First-principles data

## Na5 Ni6 O12 (P1)
r2SCAN+U results
cell volume per atom: 10 Å³ per atom

## Ba2Ag2Ga (C2/m)
r2SCAN results
cell volume per atom: 32 Å³ per atom

## Ti2CoAl (I4/mmm)
r2SCAN results
cell volume per atom: 15 Å³ per atom

## Ca1 Pa1 Se4 Tl2 (P2/m)
r2SCAN+rVV10 results
cell volume per atom: 30 Å³ per atom

## InSb2S4Cl (C2/m)
revTPSS results
cell volume per atom: 25 Å³ per atom
experimental value: volume = 24.32 Å³/atom (293 K, diffraction)

## O6 Ta1 Ti2 (P42nm)
r2SCAN+U results
cell volume per atom: 11 Å³ per atom

## As1 Ba6 N1 (C2/m)
r2SCAN+rVV10 results
cell volume per atom: 45 Å³ per atom

## Hf5Sn3 (P63/mcm)
MS2 results
cell volume per atom: 21 Å³ per atom
experimental value: volume = 21.79 Å³/atom (diffraction)

## Y6Pt2AsSe3 (C2/m)
r2SCAN results
cell volume per atom: 25 Å³ per atom

## Cu3 F8 Na1 (C2/m)
r2SCAN results
cell volume per atom: 12 Å³ per atom

## K6I2Br3 (C2/m)
r2SCAN+rVV10 results
cell volume per atom: 42 Å³ per atom

## HfNiSn half-Heusler
MS2 results
cell volume per atom: 18 Å³ per atom
experimental value: volume = 18.76 Å³/atom (diffraction)

## Ag2 Br8 Ca1 Np1 (P2/m)
r2SCAN+rVV10 results
cell volume per atom: 31 Å³ per atom

## Cs1 S2 U1 (R-3m)
r2SCAN+rVV10 results
cell volume per atom: 30 Å³ per atom

## BaCoxMg1−xF4 (x = 0.75) (Cc), substitutionally disordered alloy
r2SCAN+U results
cell volume per atom: 15 Å³ per atom

## Ce2 H4 Se1 (R-3m)
r2SCAN results
cell volume per atom: 15 Å³ per atom

## As3 Ba8 P2 (P2/m)
r2SCAN+rVV10 results
cell volume per atom: 41 Å³ per atom

## Li2PaSnSe4 (P2/m)
r2SCAN results
cell volume per atom: 25 Å³ per atom

## Al1 Si2 Y5 (I4/mcm)
r2SCAN results
cell volume per atom: 26 Å³ per atom

## Cs3 S7 U2 (C2/m)
r2SCAN+rVV10 results
cell volume per atom: 30 Å³ per atom

## Li2 Nb1 O3 (P-1)
r2SCAN results
cell volume per atom: 9 Å³ per atom

## Ba2 Bi1 F8 (Imm2)
r2SCAN results
cell volume per atom: 15 Å³ per atom

## B0.946Ga0.054N (P63/mmc), random alloy
r2SCAN+rVV10 results
remark: The cell didn't keep the structure that is given, since its layers have bonded to each other (one Ga-N contact between them has closed from 3.33 to 2.06 Å), so its values are those of a distorted form
cell volume per atom: 9 Å³ per atom

## Co1 La1 Y1 (Immm)
r2SCAN results
cell volume per atom: 27 Å³ per atom